Na3Bi (trisodium bismuthide) (Fm-3m), (110)-oriented surface, 16.1 Å film by r2SCAN -> electron affinity (EA) 3.20 eV
ordered CdSe0.5Te0.5 (R3m), (11-20)-oriented surface, 4.5 Å film by PBEsol -> electron affinity (EA) 3.62 eV
Ruddlesden-Popper barium orthoplumbate (I4/mmm), (001)-oriented surface, 20.1 Å film by PBE -> electron affinity (EA) 2.79 eV
Al1 In2 P2 Sb1 (Imm2), (100)-oriented surface, 10.5 Å film by PBEsol -> electron affinity (EA) 4.29 eV
ordered Mg0.5Zn0.5O (P3m1), (11-20)-oriented surface, 4.9 Å film by HSE06 -> electron affinity (EA) 2.91 eV
Al1 In2 P3 (P3m1), (11-20)-oriented surface, 6.2 Å film by HSE06 -> electron affinity (EA) 4.49 eV
theta-Al2O3 (C2/m), (001) surface, 10.9 Å film by PBE+D4 -> electron affinity (EA) 3.75 eV; vs observed: Al2O3 (phase not stated): electron affinity 1.92 eV
ordered Zr0.5Ti0.5O2 (I-4m2), (100)-oriented surface, 7.8 Å film by HSE03 -> electron affinity (EA) 3.47 eV
zinc-blende cadmium(II) telluride, (110)-oriented surface, 13.6 Å film by r2SCAN -> electron affinity (EA) 3.89 eV; vs observed: CdTe (zinc blende, F-43m): electron affinity 4.28 eV (300 K)
rock-salt calcium monosulfide, (001)-oriented surface, 8.5 Å film by PBEsol -> electron affinity (EA) 2.48 eV
CuPt-ordered GaP0.5As0.5, (11-20)-oriented surface, 4.0 Å film by PBE -> electron affinity (EA) 4.27 eV
AlNbO4 (Pbcn), (010) surface, 16.9 Å film by r2SCAN -> electron affinity (EA) 3.97 eV
elemental silicon-I, (001)-oriented surface, 9.5 Å film, hydrogen-capped by HSE06@PBE -> electron affinity (EA) 3.51 eV
GeCrTe3, V substituting for Cr in a sheet, 16.7% V by HSE06 -> electron affinity (EA) 4.27 eV
romarchite (tin(II) oxide), 2D sheet, 1 layer by PBEsol -> electron affinity (EA) 2.51 eV; vs observed: SnO (P4/nmm): electron affinity 3.8 eV (printed film about 4 nm thick, UPS)
Ca1 Cl1 F1 (P6_3/mmc), (11-20)-oriented surface, 7.8 Å film by PBE -> electron affinity (EA) 1.76 eV
S1 Se1 Sn1 (P3m1), 2D sheet, 1 layer by r²SCAN+D3(BJ) (remark: doubtful) -> electron affinity (EA) 5.08 eV
C1 Ge1 Si2 (P3m1), (11-20)-oriented surface, 8.7 Å film by PBE+D3(BJ) -> electron affinity (EA) 4.43 eV
GaS (gallium monosulfide), neutral Ga vacancy (V_Ga) in a sheet, 36-atom cell by PBEsol (remark: doubtful) -> electron affinity (EA) 5.97 eV
β-gallium sesquioxide (C2/m), (100)-oriented surface, 6.0 Å film by vdW-DF2 -> electron affinity (EA) 5.32 eV; vs observed: electron affinity 4 eV (single crystal, (100) face, photoemission spectroscopy)
3R-MoSSe, 2D sheet, 2 layers by SCAN (remark: doubtful) -> electron affinity (EA) 5.04 eV
ordered In0.5Ga0.5Sb0.5As0.5 (R3m), (11-20)-oriented surface, 8.6 Å film by PBEsol -> electron affinity (EA) 3.93 eV
cubic disilver oxide (Pn-3m), (111)-oriented surface, 5.4 Å film by PBEsol -> electron affinity (EA) 4.66 eV
Bi3SbTe6 (Cm), sheet, 1 layer by r²SCAN+D4 -> electron affinity (EA) 4.17 eV